We ran r2SCAN meta-GGA on Cu3AsS4 (P-43m) (remark: without LO-TO splitting) and found that its highest-frequency Γ mode without LO–TO splitting is 325 cm⁻¹.
When rhombohedral Li2RuBr6 (lithium ruthenium bromide) (No. 148) is calculated with TM (remark: doubtful: it includes the strain energy of another functional's geometry), the formation energy from the elements is -1.04 eV per atom.
In the lab, HfSi2 (Cmcm) shows a volume of 16.23 Å³/atom (diffraction). We ran AM05 on ZrSi2-type hafnium disilicide and found that its average volume per atom is 15.8 Å3/atom.
Measurements on TiSe2 (hexagonal, P-3m1) find a density of 5.26 g/cm³. We ran r2SCAN meta-GGA on TiSe2 (P21/c) and found that its mass per unit volume is 5.417 g/cm³, its average nearest-neighbor distance is 2.515 angstrom, its length of lattice vector a is 6.233 angstrom, its lattice parameter b is 6.325 angstrom, its lattice parameter c is 6.487 angstrom and its lattice angle β of the conventional cell is 99.34 degrees.